Simulation summary

SnWO4 in Cmc21 was studied in r2SCAN, where its magnetic moment equals 0.00 μB per atom. La2O2(TeO3) in Cc was studied in PBE, where its calculated VBM–CBM gap equals 2.51 eV. Ni₂Mn₃Ti₃O₁₂ in #146 was studied in r2SCAN+U (remark: the magnetic order is undecided), where its maximum local moment m_max equals 4.12 μ_B, its saturation magnetic polarisation Js equals 0.62 T and its FM stabilisation energy against the most favourable competing order equals -11 meV per magnetic atom. Within r2SCAN+U, FeThI₄Cl₂ in #15 is found to have a volume of 41.2 A^3/atom. Within r2SCAN, TlCu2(CN)3 in Cm is found to have a volume of 17.5 A^3/atom. TlPdF₃ in #221 was studied in HSE06, where its volume equals 16.3 A^3/atom. Within HSE06, on r2SCAN+rVV10's cells, cubic Rb₂AgSbCl₆ is found to have a pressure coefficient of the HSE06 band gap of -83.5 meV per GPa. MgSe₂ in #58 was studied in HSE06, where its calculated direct band gap equals 2.16 eV. Within r2SCAN, chalcopyrite zinc tin phosphide in #122 is found to have a mass density of 4.52 g/cm3 and an E_coh per atom of 3.15 eV/atom. When it is measured, the density is 4.52 g/cm³ (chalcopyrite, 298 K, X-ray). Co₃Pt in #25 was studied in r2SCAN, where its volume equals 12.1 A^3/atom. NH4Br2 in I4mm was studied in r2SCAN+rVV10, where its calculated VBM–CBM gap equals 1.34 eV. Within r2SCAN+rVV10, AgBr in F-43m is found to have a calculated VBM–CBM gap of 1.42 eV. Experiment gives AgBr (Fm-3m) a band gap of 2.69 eV (4.2 K, optical absorption). AuSiP in #198 was studied in HSE06, where its calculated direct band gap equals 1.51 eV. Sc₂Pt₅Be₂Al in #127 was studied in PBEsol, at 300 K with vibrations, where its atomic volume at 300 K with phonon contributions (PBEsol) equals 14.38 A^3/atom. GdGa₂ in #191 was studied in r2SCAN, where its shear modulus of elasticity equals 63 GPa. Rb2GeF6 in P63mc was studied in PBE, where its mass density equals 3.70 g/cm3, its decomposition energy ΔEd (compound minus competing phases) equals -90 meV/atom and its E_coh per atom equals 4.11 eV/atom.